Simulation summary

compound  symmetry  case  experiment  theory  result
Zn<sub>5</sub>MgSe<sub>6</sub>  P3m1, No. 156  (10-10) plane strained biaxially by -0.8%  -  CHGNet 0.3.0 (machine-learned potential)  strain energy 0.591 meV atom⁻¹; average in-plane stress (tensile positive) -0.485 GPa
antimony tritelluride (Sb<sub>2</sub>Te<sub>3</sub>)  R-3m, No. 166  -  formation enthalpy -59.05 kJ/mol (powder, 298 K, EMF with glycerol electrolyte)  r²SCAN+D4  formation energy -0.13 eV/atom